Computed values

* Ba2NaLiTe2F2 (P-4m2): PET-MAD-S 1.6 (machine-learned potential) volume per atom 26.2 A^3/atom
* P2-NaCoO2 (P63/mmc): GGA-PBEsol volume per atom 9.3 A^3/atom
* hexagonal molybdenum monoarsenide (MoAs) (P-6m2): GGA-PBEsol volume per atom 15.8 A^3/atom
* monoclinic Ir3Se2Te4 (C2/m): N12 volume per atom 22.0 A^3/atom
* orthorhombic CoGa2Al6 (Immm): r2SCAN+rVV10 volume per atom 16.9 A^3/atom
* orthorhombic Ni4CuRhAl8 (Cmmm): GGA-PBEsol volume per atom 13.6 A^3/atom
* triclinic Cu2Al2Se2TeS (P1): GGA-PBEsol volume per atom 21.7 A^3/atom
* tetragonal Zr2TaGe2 (P4/mbm): GGA-PBEsol volume per atom 17.9 A^3/atom
* hexagonal Au2Sb (P63/mmc): GGA-PBEsol volume per atom 21.3 A^3/atom
* rhombohedral Rb3K2AgSb2 (R-3m): r²SCAN volume per atom 39.4 A^3/atom
* pyrochlore iridate Y2Ir2O7: r²SCAN volume per atom 11.9 A^3/atom
* orthorhombic Rb2K2Cd2SnSi (Amm2): r²SCAN volume per atom 37.5 A^3/atom
* monoclinic Cd2Hg2STe3 (Cm): GGA-PBEsol volume per atom 31.8 A^3/atom
* orthorhombic Hg3Zn2Te5 (Imm2): PET-OMat-S (machine-learned potential) volume per atom 33.8 A^3/atom
* orthorhombic Ta2NbMoCo2 (Fmm2): r2SCAN+rVV10 volume per atom 14.8 A^3/atom
* rhombohedral Na3LaCl6 (R-3): SevenNet-0+D3(BJ) (machine-learned potential) volume per atom 27.7 A^3/atom
* monoclinic Hf2V2C3N (C2/m): HSE volume per atom 10.4 A^3/atom
* orthorhombic AgCu2Al4 (Fmm2): r2SCAN+D4 volume per atom 14.5 A^3/atom
* monoclinic Ba4Sn3Ge9 (Cm): MACE-MPA-0 (machine-learned potential) volume per atom 27.1 A^3/atom
* monoclinic Ca2Pd2Zn (C2/m): r²SCAN volume per atom 21.2 A^3/atom
* hexagonal Ca3Ag3As2P (P-62m): revTPSS volume per atom 20.6 A^3/atom
* monoclinic HfTaNbWSi2 (Cm): r²SCAN volume per atom 16.2 A^3/atom
* monoclinic Al2B4SbAs5 (Cm): GGA-PBEsol volume per atom 17.1 A^3/atom
* monoclinic Cs2LaBiSe4 (P2/m): SevenNet-0 (machine-learned potential) volume per atom 36.2 A^3/atom
* Tl2TiCl2Br4 (C2/m): GGA-PBEsol volume per atom 27.9 A^3/atom
* monoclinic Sb2Te5 (C2/m): r2SCAN+D3(BJ) volume per atom 39.0 A^3/atom
* Co2Ni5Pd (Pm): EAM (force field) volume per atom 11.5 A^3/atom
* SrMgLaIn (F-43m): GGA-PBEsol volume per atom 31.1 A^3/atom
* hexagonal TiRhAs (P-62m): r²SCAN volume per atom 15.0 A^3/atom; vs measured: TiRhAs (Pnma): volume 14.88 Å³/atom (diffraction)
* Sr2Bi2O2S3 (C2/m): GGA-PBEsol volume per atom 22.2 A^3/atom
* WN (I41md): HSE volume per atom 10.0 A^3/atom; vs measured: WN (P-6m2): volume 10.23 Å³/atom (diffraction)
* hexagonal Zr6RuTeSe (P-6): HSE volume per atom 20.5 A^3/atom